DFT results

Crystal & Symmetry & System & Functional & Result & experimental value \\
\hline
MgO2 & Pa-3 & neutral Li interstitial, 24-atom cell & DFT-PBEsol & computed largest energy gap near the Fermi level 2.042 eV; computed energy gap between occupied and unoccupied states 0.000 eV & MgO2 (Pa-3): optical gap = 4.41 eV (nanostructure, UV-Vis absorption) \\
La2O9Si3 & P6_3/m & - & DFT (LDA) & a 6.658 Å; unit-cell edge length c 10.04 Å & - \\
HfZr2S6 & P-3m1 & - & DFT-r2SCAN & E_form -1.50 eV/atom & - \\
ordered Sn0.75Ge0.25O2 & Cmmm & - & DFT-PBEsol & computed largest energy gap near the Fermi level 0.849 eV; computed energy gap between occupied and unoccupied states 0.849 eV & - \\